{"formula": "B2 barium telluride", "case": "-1.5% biaxial strain in the (001) plane", "xc": "r²SCAN", "volume per atom [Å³ per atom]": 37.2, "experimental value": "unstrained BaTe (Fm-3m): volume = 42.62 Å³/atom (diffraction)"}
{"formula": "WRu2Zn", "sg": "Fm-3m", "case": "at 10 GPa", "xc": "vdW-DF-cx", "remark": "without LO-TO splitting", "top zone-centre optical mode [cm-1]": 262}